Computed values

When double perovskite Y2NiMnO6 is calculated with r²SCAN+U, the Curie temperature is 117 K, the mean field temperature is 170 K, the Curie Weiss temperature is 161 K, the magnon bandwidth is 76 meV, the spin wave stiffness is 71 meV Å² and the exchange stiffness is 1.3 pJ/m. As measured, it has a Curie temperature of 81 K (from the magnetisation's slope with temperature, on a polycrystal) and a Curie-Weiss temperature of 84 K (by magnetic susceptibility, on a polycrystal).